DFT results

[PET-OMAD-S (machine-learned potential)] Cs4Au2Cu2TeSe2S (P1, no. 1): mean atomic volume = 37 Å³ per atom
[r2SCAN] Sr6S5Se (C2/m): mean atomic volume = 28 Å³ per atom
[r²SCAN+D3(BJ)] Ti-Nb-Ru compound TiNb2Ru3 (P-3m1, no. 164): mean atomic volume = 15 Å³ per atom
[PET-OMat-S (machine-learned potential)] Mn3Fe3Sn2 (Pm): mean atomic volume = 14 Å³ per atom
[PET-OMat-S (machine-learned potential)] Rh-Co compound RhCo (I4_1/amd, no. 141): mean atomic volume = 12 Å³ per atom
[rVV10] tungsten telluride WTe3 (P2_1/m, no. 11): mean atomic volume = 27 Å³ per atom
[r2SCAN] HfN (P63/mmc): mean atomic volume = 12 Å³ per atom; vs measured: HfN (Fm-3m): volume 11.53 Å³/atom (diffraction)
[PET-OMAD-S+D3(BJ) (machine-learned potential)] Ag2Al2STe3 (P1, no. 1): mean atomic volume = 26 Å³ per atom